Calculated properties

formula	space group	system	functional	remark	result	measured
Ge2Mn2O7	C2/m, no. 12	-	PBE+U	-	net spin moment 0.73 μB per atom	-
MgCu2-type V2Zr	-	-	DFT-PBE	-	average volume per atom 16.6 A^3/atom	volume 17.01 Å³/atom (diffraction)
AsAu2BiO8	C2, no. 5	same cell size and shape as Au2SbAsO8	HSEsol	-	computed band gap 2.43 eV	-
silver tantalate	R-3c, no. 167	-	HSE06@PBE	-	computed smallest direct gap 3.868 eV	-
Cd2MnS3	I-4m2, no. 119	-	DFT-PBE	-	net spin moment 0.00 μB per atom	-
rock salt magnesium sulfide	Fm-3m, no. 225	-	DFT-PBEsol	-	conduction-band effective mass 0.35 m0	-
TiSiTe	-	sheet, on the lattice of ZrSiTe	SCAN	-	work function 5.00 eV	-
NaCl-type cesium hydride	-	-	DFT-PBEsol	-	average high-frequency dielectric constant 3.296; orientationally averaged refractive index in the long-wavelength limit 1.815; extraordinary minus ordinary refractive index 0.000	refractive index 1.28 (at 589 nm)
potassium niobate	Amm2, no. 38	(100) in-plane biaxial strain of -1.5%	DFT-PBEsol	-	elastic strain energy 5.669 meV atom⁻¹; half-trace of the in-plane stress tensor (compression negative) -4.454 GPa	-
Ca2O6TiV	P4/mmm, no. 123	-	WC	doubtful	density of states at the Fermi level 0.266 states/eV per atom; largest local spin magnetic moment μ_spin 0.471 μ_B	-
24R-silicon carbide	R3m, no. 160	(0001) in-plane biaxial strain of +0.75%	MACE-MPA-0 (machine-learned potential)	-	average volume per atom 10.7 A^3/atom	unstrained SiC (24-layer polytype, R3m): volume 10.37 Å³/atom (diffraction)
Al2InGaO6	R3	on the lattice of Sc2InGaO6	revTPSS	-	computed smallest direct gap 2.180 eV	-
GeO8Si2Sn	P1, no. 1	(001) in-plane biaxial strain of +1.5%	DFT-PBE	-	elastic strain energy 1.688 meV atom⁻¹; half-trace of the in-plane stress tensor (compression negative) 1.375 GPa	-
ordered Sc0.6In0.4N	C2/m, no. 12	-	DFT-PBE	-	min. N–1NN distance 2.228 Å; distance from N to its farthest first-shell neighbor 2.356 Å	-
In5P3As2	I-4m2	-	MACE-MPA-0 (machine-learned potential)	-	wavenumber of the lowest-lying optical phonon at the Brillouin zone centre (negative if imaginary) 47.71 1/cm	-
Al2PAs	P3m1	+1.2% shear strain between [0001] and [1-100]	DFT-HSE06	-	computed band gap 2.33 eV	-